Computed values

compound & symmetry & case & theory & theoretical smallest direct gap [eV] & expt. \\
\hline
tetragonal hafnium(IV) oxide & - & +0.8% uniaxial deformation along [100] & PBEsol & 4.625 & unstrained HfO2 (monoclinic, P21/c): smallest direct gap = 5.61 eV (powder, 300 K, diffuse reflectance) \\
Hf$_2$ZrTi$_2$S$_{10}$ & - & isolated sheet, ε$_{yy}$ = +1%, other strain components zero, y in-plane and ⊥ shortest lattice vector & PBEsol & 0.911 & - \\
HfZrSe4 & P-3m1 & +0.75% biaxial strain in the (0001) plane & HSE06@PBE & 1.942 & - \\
InGaP2 & P-4m2 & on the lattice of InGaAs2 & HSE06 & 0.769 & unstrained Ga0.5In0.5P (alloy, F-43m): band gap = 1.98 eV \\
TiNiSi & F-43m & - & rev-vdW-DF2 & 1.242 & - \\
cubic barium metatitanate & Pm$\bar{3}$m, no. 221 & biaxially strained by +3% in the (001) plane & HSE03 & 2.812 & unstrained BaTiO3 (Pm-3m): band gap = 3.41 eV (thermal gap from high-temperature equilibrium conductivity (above 600 C), conductivity minimum vs PO2) \\
ordered PbSe$_{0.5}$Te$_{0.5}$ & R$\bar{3}$m, no. 166 & - & LDA & 0.294 & PbSe0.5Te0.5 (alloy, Fm-3m): band gap = 0.3 eV (300 K, optical gap) \\
BaPbSn$_2$O$_6$ & Amm2, no. 38 & - & r2SCAN & 2.546 & - \\
paraelectric LiNbO3 & R-3c & - & revPBE & 2.714 & LiNbO3 (R3c): smallest direct gap = 3.9 eV (single crystal, 298 K, direct transition) \\
B3 zinc monoxide & - & at 3 gigapascals & PBE0@PBE & 3.089 & ZnO (zinc blende, F-43m) at ambient pressure: band gap = 3.27 eV \\
Y$_2$AlInN$_4$ & I$\bar{4}$m2, no. 119 & - & HSEsol & 2.753 & - \\
dicopper sulfide (Cu$_2$S) & Pn$\bar{3}$m, no. 224 & - & PBE+D3 & 1.325 & Cu2S (γ): smallest direct gap = 1.7 eV (film, 300 K, transmission and reflection) \\
antiperovskite Ca$_3$PbO & Pm$\bar{3}$m, no. 221 & - & HSE06 & 0.390 & - \\
ordered Sc$_{0.6}$Ga$_{0.4}$N & I4/mmm, no. 139 & - & HSE06 & 1.567 & - \\
Mg2Cd3Zn3O8 & P3m1 & +2.4% biaxial strain in the (11-20) plane & HSE06@PBE & 1.605 & - \\
WSe2 & - & sheet & HSE06@PBE & 2.055 & - \\
In3GaSbP3 & R3m & -1.5% biaxial strain in the (0001) plane, other dimensions held & r2SCAN & 0.457 & - \\
anti-CdCl2-type dicesium oxide & R$\bar{3}$m, no. 166 & biaxially strained by -1.5% in the (0001) plane & HSE06@PBE & 2.945 & unstrained Cs2O (R-3m): smallest direct gap = 2.2 eV (powder, 4.2 K, optical absorption) \\
KSrLaWO$_6$ & F$\bar{4}$3m, no. 216 & - & HSE06@PBE & 4.287 & - \\
sinoite (disilicon dinitride oxide) & - & biaxially strained by +3% in the (001) plane & GW (G0W0 from PBE) & 6.665 & - \\
In$_4$SnSiO$_{10}$ & Amm2, no. 38 & - & HSE06@PBE & 3.106 & - \\
Al$_2$InGaO$_6$ & R3, no. 146 & - & HSE06@PBE & 5.032 & - \\
ordered PbS$_{0.5}$Se$_{0.5}$ & P4/nmm, no. 129 & shear strain of +1.5% between the [100] and [001] directions & rVV10 & 0.272 & unstrained PbS0.5Se0.5 (alloy, Fm-3m): band gap = 0.33 eV (300 K) \\
HfSnMoS$_6$ & - & isolated sheet & PBEsol & 0.263 & - \\